First-principles data

crystal  space group  case  method  remark  highest zone-center phonon frequency [cm⁻¹]  observed
Zn2SeTe  P3m1  +3% uniaxial strain along [0001]  DFT (PBE)  without LO-TO splitting  184  -
CdZnSeTe  Pmm2  -1% equibiaxial strain in (001)  PET-MAD-S 1.6 (machine-learned potential)  without LO-TO splitting  186  -
Ge3Si  P-4m2  under +4.5% shear between [100] and [001]  PET-OMat-S (machine-learned potential)  without LO-TO splitting  388  -
MgZnHf2O6  R3  -  SevenNet-l3i5 (machine-learned potential)  without LO-TO splitting  635  -
Mg3CdZn2O6  Pm  -  SevenNet-0 (machine-learned potential)  without LO-TO splitting  569  -
aluminium antimonide  F-43m  -3% axial strain in the [111] direction  DFT (PBE)  without LO-TO splitting  315  unstrained AlSb (F-43m): highest zone-centre phonon = 319 cm⁻¹ (infrared reststrahlen reflectivity)
LiBeAs  P4/nmm  -1% axial strain in the [100] direction  PET-OMat-S (machine-learned potential)  without LO-TO splitting  554  -
rocksalt gallium mononitride  Fm-3m  -  PET-MAD-S 1.6 (machine-learned potential)  without LO-TO splitting  267  GaN (F-43m): highest zone-centre phonon = 552 cm⁻¹
ZrTiMo2Si4  Pmm2  -  PET-OMat-S (machine-learned potential)  without LO-TO splitting  391  -
hcp cobalt metal  P6_3/mmc  -0.8% equibiaxial strain in (0001)  DFT (PBE)  without LO-TO splitting  234  -
PbSi3C4  P3m1  -  GFN1-xTB (tight binding)  without LO-TO splitting  868  -
Al2SbAs  P-4m2  -  DFT-LDA  without LO-TO splitting  364  -